compound	symmetry	theory	remark	result	experiment
CrRuAs	P-62m, No. 189	r2SCAN	-	max. atomic moment 3.26 μ_B; net magnetization 0.00 T; abs((N_↑ − N_↓)/(N_↑ + N_↓)) at EF 0.0 %; ferromagnetic stabilization energy relative to the lowest competing magnetic order -73 meV per magnetic atom	-
BaCu2SiP3	P42/mmc, No. 131	r2SCAN	-	ρ_calc 4.72 g cm⁻³; cohesive energy (E_coh) 4.07 eV per atom; density of states at the Fermi level 0.25 per eV per atom	-
VRuAs	P4/nmm	r2SCAN	-	net spin moment 0.0 Bohr magnetons per atom	-
Be3Al2P4	I-42m	r2SCAN	-	net spin moment 0.0 Bohr magnetons per atom	-
C15 LaOs2	Fd-3m, No. 227	r2SCAN	-	ρ_calc 14.98 g cm⁻³; signed distance to the hull of all other phases (positive above) 87 meV per atom; cohesive energy (E_coh) 6.75 eV per atom; density of states at the Fermi level 1.07 per eV per atom	-
Li4MgNi3O8	R-3m	r2SCAN	the magnetic order is undecided	max. atomic moment 0.84 μ_B; net magnetization 0.18 T; abs((N_↑ − N_↓)/(N_↑ + N_↓)) at EF 100 %; ferromagnetic stabilization energy relative to the lowest competing magnetic order 4 meV per magnetic atom	-
caesium permanganate	I41/amd, No. 141	r2SCAN	-	ΔHf -1.6 eV per atom	-
ErBi2O4Br	P4/mmm, No. 123	HSE06	4f levels left out	calculated energy band gap 2.3 eV	-
Li2RhGa2	R-3m, No. 166	r2SCAN	-	atomic volume 14 Å3/atom	-
beryllium difluoride	Immm, No. 71	r2SCAN	-	ρ_calc 1.33 g cm⁻³; signed distance to the hull of all other phases (positive above) 61 meV per atom; cohesive energy (E_coh) 5.29 eV per atom	BeF2 (amorphous): density 1.98 g/cm³; BeF2 (phase not stated): cohesive energy 359.4 kcal/mol, or 5.195 eV per atom (experimental atomization energy per formula unit)
Mn2Fe2Ir4B	P4/mmm, No. 123	r2SCAN	-	ρ_calc 14.15 g cm⁻³; signed distance to the hull of all other phases (positive above) 153 meV per atom; cohesive energy (E_coh) 5.79 eV per atom; density of states at the Fermi level 0.42 per eV per atom	-
zirconium(III) chloride	P-1, No. 2	r²SCAN+D4	-	atomic volume 25 Å3/atom	ZrCl3 (C2/m): volume 40.84 Å³/atom (diffraction)
Sc2MgHf6	C2/m, No. 12	r2SCAN	-	ΔHf 0.0 eV per atom	-
Sr2FeIrO6	C2/m, No. 12	PBE+U	-	net spin moment 0.2 Bohr magnetons per atom	-
TlSe-type KInS2	-	PBE	-	ρ_calc 3.38 g cm⁻³; signed distance to the hull of all other phases (positive above) 35 meV per atom; cohesive energy (E_coh) 3.25 eV per atom	-
3R-silver cobaltite	-	PBE	-	calculated minimum direct band gap 0.47 eV	-